Computed values

* CuPd4O5 (space group Cccm): r²SCAN+U compression modulus 177 GPa
* RbSbSiO5 (space group Pna21): r2SCAN meta-GGA ΔHf -2.29 eV/atom
* F2V (space group Pmn2_1, No. 31): r²SCAN+U cell volume per atom 12.7 A^3/atom; vs experiment: F2V (P42/mnm): volume 12.44 Å³/atom (diffraction)
* double perovskite Bi2CrFeO6, wavelength: 193: HSE06 with independent particles, at long wavelengths long-wavelength refractive index (HSE06-IPA) 2.39, zero-frequency IPA birefringence from the HSE06 band structure 0.066
* C6GeSn (space group P6_3mc, No. 186): GGA-PBEsol compression modulus 49 GPa
* Ca2P3PtZn2 (space group P6_3/mmc, No. 194): r2SCAN meta-GGA magnetic moment 0.00 Bohr magnetons per atom
* Mg2SeS (space group R3m), temperature: 300: r2SCAN meta-GGA lattice thermal conductivity along the c axis at 300 K (BTE, r2SCAN) 15.39 W/(m K)
* HfIr4Sn4Ta3 (space group P-43m, No. 215): r2SCAN meta-GGA crystal density 13.51 g/cm^3, energy above the lowest-energy combination of other phases 10 meV/atom, cohesive energy Ec 6.63 eV/atom, density of states at the Fermi level 0.80 per eV per atom
* AgIn2NaSe4 (10-1) surface (space group P2/c, No. 13): r²SCAN+rVV10 specific surface energy 0.43 J/m2
* GaAl3As4 (space group P-43m), temperature: 300: r2SCAN meta-GGA r2SCAN Boltzmann-transport lattice thermal conductivity κl along the best-conducting direction at 300 K 48.48 W/(m K), direction-averaged phonon thermal conductivity of the isotopically pure crystal at 300 K from the Boltzmann transport equation with r2SCAN 49.27 W/(m K), proportion of heat-carrying phonon scattering due to four-phonon interactions in an r2SCAN BTE calculation at 300 K 11.2 %, MFP below which phonons contribute 50% of κ_lat at 300 K (r²SCAN, BTE) 293.0 nm, aa component of the lattice thermal conductivity tensor at 300 K (BTE with r2SCAN force constants) 48.48 W/(m K), κph(300 K) parallel to b from the Peierls–Boltzmann equation at the r²SCAN level 48.48 W/(m K)
* Fe7W6 (space group R-3m, No. 166), double counting: fixed, bands: r2scan, kelvin: 600: r²SCAN+DMFT at 600 K with a fixed double counting, paramagnetic, with an assumed rate for phonons electrical resistivity at 600 K from dynamical mean-field theory 75 μΩ-cm
* Be3N6Ti4 (space group R3m, No. 160): r2SCAN meta-GGA ΔHf -1.61 eV/atom
* BiC4Li4 (space group R-3m, No. 166): r2SCAN meta-GGA compression modulus 70 GPa
* Cs2Ni2O12W3 (100) surface (space group P2_13, No. 198): r²SCAN+U valence band maximum below the vacuum level 6.37 eV
* Li2MgSe2 (space group P-3m1, No. 164): r²SCAN+rVV10 crystal density 3.52 g/cm^3, energy above the lowest-energy combination of other phases 20 meV/atom, cohesive energy Ec 3.51 eV/atom
* AlSBr (space group Pna21): HSE06+D3 computed smallest direct band-gap energy Eg,dir 4.94 eV, crystal density 2.83 g/cm^3, energy above the lowest-energy combination of other phases 166 meV/atom
* Be7HgTe10Zn2 (space group P-4m2, No. 115): HSE06 hybrid DFT computed smallest direct band-gap energy Eg,dir 2.17 eV
* Cs6Ta5ReOCl4F30 (space group P1), (102) surface: r²SCAN+rVV10 (remark: perhaps lowered by a distortion) specific surface energy 0.17 J/m2
* KVCl6 (space group R-3): r²SCAN+rVV10 compression modulus 19 GPa
* AgCdP (space group F-43m): Meep, on r²SCAN wire-grid polarizer extinction ratio at 248 nm 31.0 dB, WGP transmittance at 248 nm 48 %
* As2Fe2Ga (space group Pm, No. 6): r2SCAN meta-GGA ΔHf 0.04 eV/atom
* CuNb3 (space group P4/nmm, No. 129): r2SCAN meta-GGA compression modulus 173 GPa
* Fe2Ir2SiTi2Zn (space group P4mm, No. 99): r2SCAN meta-GGA magnetic moment 0.00 Bohr magnetons per atom
* O7Sn2Ta2 (space group P2_1, No. 4): r2SCAN meta-GGA cell volume per atom 13.9 A^3/atom; vs experiment: O7Sn2Ta2 (Fd-3m): volume 13.04 Å³/atom (diffraction)